DFT results

- CaPtAs2O8 (C2/m): HSE theoretical E_gap 3.31 eV
- ZrIr2Li (P4/mmm): HSE theoretical E_gap 0.00 eV
- BaBi2B2O7 (R32): N12-SX theoretical E_gap 3.84 eV
- ZnTe (P6_422), -2.4% [1-100] uniaxial strain, lateral dimensions fixed: evGW0@r2SCAN theoretical E_gap 1.52 eV; vs lab value: unstrained ZnTe (cubic, F-43m): band gap = 2.28 eV (300 K, direct)
- Al4AsSb3 (P3m1): HSE theoretical E_gap 0.92 eV
- AuAsO4 (I-4): r2SCANh theoretical E_gap 3.30 eV
- SnBi4S7 (P-3m1): rVV10 theoretical E_gap 0.51 eV
- LuCN2F (Cmcm): r²SCAN theoretical E_gap 3.43 eV
- ordered Ba0.5Sr0.5Bi5 (C2/m), shear strain of +2.25% between the [010] and [100] directions: HISS (remark: doubtful: it relaxed to a cell whose proportions differ from the given one's by over 8%) theoretical E_gap 0.00 eV
- RbBiS2 (R3m): HSE theoretical E_gap 2.00 eV; vs lab value: RbBiS2 (R-3m): band gap = 1.36 eV (300 K, thermal gap)
- CaPbC4N4S4 (C2): optB88-vdW theoretical E_gap 2.84 eV
- Tl4SiGe3P4 (Cm): HSE theoretical E_gap 0.00 eV
- Y3Ge2 (R-3m): HSE06+D3(BJ) theoretical E_gap 0.00 eV
- BaCuBiSe3 (P2_1/m): LDA theoretical E_gap 0.60 eV
- SrAlSi (Cmcm): HISS theoretical E_gap 0.00 eV; vs lab value: SrAlSi (phase not stated): band gap = 0 eV (a metal, no gap)
- 1T-SnSe2 (P-3m1): GW (G0W0@HSE06) theoretical E_gap 1.48 eV; vs lab value: band gap = 1.0 eV (1T layered hexagonal (trigonal), optical absorption)
- MgZr3N (Pmmm), -3.6% biaxial strain parallel to (100): LDA theoretical E_gap 0.00 eV
- Zr4PdPtSi4 (C2/m): HSE12 theoretical E_gap 0.00 eV
- SrZrO3 (Pnma), shear strain of +6.75% between the [010] and [100] directions: HSE theoretical E_gap 5.11 eV
- WVC2 (P-6): HSE theoretical E_gap 0.00 eV
- ZrNb2Si2C5 (P3m1): HSEsol theoretical E_gap 0.00 eV
- beta-cristobalite SiO2 (I-42d), +1% uniaxial strain along [100]: HSE theoretical E_gap 7.53 eV; vs lab value: unstrained SiO2 (amorphous, fused silica): band gap = 9.0 eV (298 K)
- Si2Cl (R-3m): DD-r2SCANH theoretical E_gap 2.04 eV
- AuAl (P-6m2): HSE theoretical E_gap 0.00 eV; vs lab value: AuAl (monoclinic B31, P21/m): band gap = 0 eV (metallic, no gap)
- Ti5Mo (P-3m1): GGA-PBEsol theoretical E_gap 0.00 eV
- ScFe (Pm-3m): HISS theoretical E_gap 0.00 eV
- WRhCu4 (F-43m): HISS theoretical E_gap 0.00 eV
- Mg2CdZnO4 (R-3m), pressure: 15 GPa: HSE theoretical E_gap 3.84 eV
- Ru4Cu3NiP4 (P-43m): HSE theoretical E_gap 0.00 eV
- 2H-MoTe2, [0001] axis strained uniaxially by -1%: vdW-DF-cx theoretical E_gap 0.70 eV; vs lab value: unstrained MoTe2 (2H, P63/mmc): band gap = 1.0 eV
- stannite Cu2ZnSiTe4: LAK theoretical E_gap 0.64 eV; vs lab value: band gap = 1.47 eV (tetragonal)
- Ti4VC4 (I4/m), same cell size and shape as Ti4HfC4: GGA-PBEsol theoretical E_gap 0.00 eV